Calculated properties

According to PBEsol, BaPb (space group Cmcm, orthorhombic) has an atomic volume of 40 Å3/atom. At the PBE level, Na3Li2Cl5 (space group C2/m, monoclinic) shows an atomic volume of 21 Å3/atom. At the BLYP level, CrMnTe2 (space group R3m) shows an atomic volume of 34 Å3/atom. According to PBE, TiCrAlC (space group P-3m1, trigonal) has an atomic volume of 12 Å3/atom. According to PBEsol, fluorite-type LaH2 has an atomic volume of 15 Å3/atom. In experiments on LaH2 (Fm-3m), the volume is 15.17 Å³/atom (diffraction). According to MACE-MPA-0+D3(BJ) (machine-learned potential), TlInP2 (space group R3m, rhombohedral) (+2% biaxial strain in the (11-20) plane) has an atomic volume of 27 Å3/atom. According to MACE-MPA-0+D3(BJ) (machine-learned potential), MgScGaO4 (space group R3m, rhombohedral) (+1% uniaxial strain along [0001]) has an atomic volume of 11 Å3/atom. At the PBE+D3(BJ) level, HfSSe (space group P-3m1) (remark: doubtful) shows an atomic volume of 23 Å3/atom. At the PET-OMat-S (machine-learned potential) level, HfWO4 (space group Pc, monoclinic) shows an atomic volume of 12 Å3/atom. According to rigid-ion Morse (force field), LiAlSn2O6 (space group R3, rhombohedral) (-1.2% biaxial strain in the (0001) plane) has an atomic volume of 10 Å3/atom. At the LDA level, Mo2S2SeTe (space group P3m1, trigonal) shows an atomic volume of 19 Å3/atom. At the PBEsol level, GeSi2N4 (space group P21/m) (-1.2% biaxial strain in the (001) plane) shows an atomic volume of 11 Å3/atom. At the PET-OMat-S (machine-learned potential) level, NiPt (space group P-6m2) shows an atomic volume of 14 Å3/atom. According to PET-MAD-S 1.6 (machine-learned potential), LaPbAlNbO6 (space group F-43m, cubic) has an atomic volume of 12 Å3/atom. At the LDA level, Zn3Cu2O4Cl2 (space group I4/mmm, tetragonal) shows an atomic volume of 11 Å3/atom. According to PBEsol, chalcopyrite AgAlS2 (space group I-42d, tetragonal) has an atomic volume of 21 Å3/atom. Experimentally, AgAlS2 (I-42d) has a volume of 20.80 Å³/atom (diffraction). At the PET-OMAD-S (machine-learned potential) level, TlTi5S8 (space group C2/m, monoclinic) (+2.4% biaxial strain in the (001) plane) shows an atomic volume of 18 Å3/atom. According to PBEsol, Cu (space group Fm-3m) has an atomic volume of 11 Å3/atom. When it is measured, the volume is 11.49 Å³/atom (180 K, diffraction). According to LDA, Cd3ZnSe4 (space group Pm) (+0.8% uniaxial strain along [100]) has an atomic volume of 26 Å3/atom. According to r²SCAN+rVV10, HfGeSiO6 (space group P2, monoclinic) has an atomic volume of 18 Å3/atom. At the PBE+D3(BJ) level, Mo3ReS4Se4 (space group Pm, monoclinic) (+1.2% biaxial strain in the (001) plane) shows an atomic volume of 19 Å3/atom. At the revTPSS level, InGa3AlSb5 (space group R3m) shows an atomic volume of 30 Å3/atom. At the PBEsol level, L11 NiCu (space group R-3m, rhombohedral) (+1% biaxial strain in the (0001) plane) shows an atomic volume of 11 Å3/atom. According to PBEsol, ZrCo3B2 (space group P6/mmm, hexagonal) has an atomic volume of 10 Å3/atom. In the lab, it shows a volume of 10.39 Å³/atom (diffraction). According to PBE, Hg2TeS (space group P-4m2, tetragonal) (remark: doubtful) has an atomic volume of 32 Å3/atom. At the r²SCAN+rVV10 level, ScNbZr2F6 (space group Amm2) (at 6 GPa) shows an atomic volume of 13 Å3/atom. According to PET-OMat-S (machine-learned potential), HfSi3O8 (space group Fmm2, orthorhombic) (at 1.5 GPa) has an atomic volume of 20 Å3/atom. According to PBE, Ni3Cu3Sn2 (space group Pmm2, orthorhombic) (+3.6% uniaxial strain along [001]) has an atomic volume of 14 Å3/atom. According to PBEsol, WMoGeSi3 (space group Pm) has an atomic volume of 14 Å3/atom. According to revPBE, FeSi-type RuSi has an atomic volume of 13 Å3/atom. At the PBE level, ZnTiO3 (space group Pna21, orthorhombic) shows an atomic volume of 10 Å3/atom. At the PET-OMat-S (machine-learned potential) level, Mg2Zn3S4Se (space group R3m, rhombohedral) (+3% uniaxial strain along [11-20]) shows an atomic volume of 22 Å3/atom.